Calculated properties

zircon-type neodymium orthovanadate by r²SCAN+D4 -> volume per atom 14.4 Å3/atom [measured: volume 14.39 Å³/atom (diffraction)]